With DFT-r2SCAN, we obtain for ordered Sn$_{0.4}$Si$_{0.1}$Ge$_{0.5}$ [Imm2, #44] (+3% biaxial strain in the (001) plane) an atomic volume of 28.2 Å³ per atom. Calculations on Nb$_{2}$Pt$_{3}$Co$_{3}$ [P$\bar{4}$m2, #115] (on the lattice of Nb2Ru3Co3) with DFT-PBEsol yield an average nearest-neighbor distance ⟨d$_{NN}$⟩ of 2.608 angstrom and an average Pt-site bond length (12 nearest neighbors) of 2.644 angstrom. Calculations on chalcopyrite ZnGeP2 [I-42d] with DFT-PBE yield an atomic volume of 20.7 Å³ per atom. In experiments on ZnGeP2 (I-42d), the volume is 20.05 Å³/atom (diffraction). Calculations on perovskite KZnF3 [Pm-3m] with HSEsol yield a calculated band gap E$_{g}$ of 6.09 eV. With PBE0@PBE, we obtain for phenacite-type germanium(IV) nitride (+1.5% biaxial strain in the (0001) plane) a calculated band gap E$_{g}$ of 3.80 eV. With DFT-PBE, we obtain for TlBe$_{2}$BO$_{3}$F$_{2}$ [R32, #155] an atomic volume of 13.2 Å³ per atom. Experimentally, it has a volume of 12.60 Å³/atom (293 K, diffraction). With PET-OMat-S (machine-learned potential), we obtain for CoNi$_{3}$Si$_{8}$ [P4/mmm, #123] an atomic volume of 13.1 Å³ per atom. With DFT-PBEsol, we obtain for ZrTi3O8 [Immm] (+1% biaxial strain in the (001) plane) an atomic volume of 11.1 Å³ per atom. Calculations on CaF2 [Fm-3m] (-1.5% uniaxial strain along [110]) with DFT (LDA) (remark: doubtful: it includes the strain energy of another functional's geometry) yield a strain energy E$_{s}$ of -1.882 meV per atom. With MACE-MPA-0 (machine-learned potential), we obtain for Co$_{2}$Ag$_{3}$ [R$\bar{3}$m, #166] a G$_{Hill}$ of 40.67 GPa, a Young's modulus E in the Hill approximation of 109.4 GPa, a C11 of 213.8 GPa, a C12 of 113.5 GPa, a C13 of 61.91 GPa and a C33 of 173.8 GPa. With DFT (LDA), we obtain for Fe$_{2}$PtNi [Pmm2, #25] (-1.5% biaxial strain in the (010) plane) a net magnetization of 1.48 μB/atom. With PW91, we obtain for Ga$_{6}$As [R$\bar{3}$m, #166] a density of states within about 0.4 eV of the Fermi energy of 0.307 states/eV per atom. Calculations on Laves phase RbBi$_{2}$ with PBE+SOC (remark: doubtful) yield a density of states within about 0.2 eV of the Fermi energy of 0.512 states/eV per atom. With DFT-r2SCAN, we obtain for Al2Cu [P-3m1] (+1% biaxial strain in the (0001) plane) a lowest optical-branch frequency at the BZ center (negative for an imaginary mode) of 161.9 1/cm. With DFT-PBEsol, we obtain for Sr$_{2}$MnN$_{2}$F$_{2}$ [I4/mmm, #139] (at 10 GPa) a density of states within about 0.2 eV of the Fermi energy of 0.355 states/eV per atom, a spin polarisation in the vicinity of the Fermi level of -6.23 % and a largest single-site spin moment (m$_{max}$) of 1.332 μB. Calculations on MgNiHfO4 [P4122] with PBE+U yield an atomic volume of 11.8 Å³ per atom.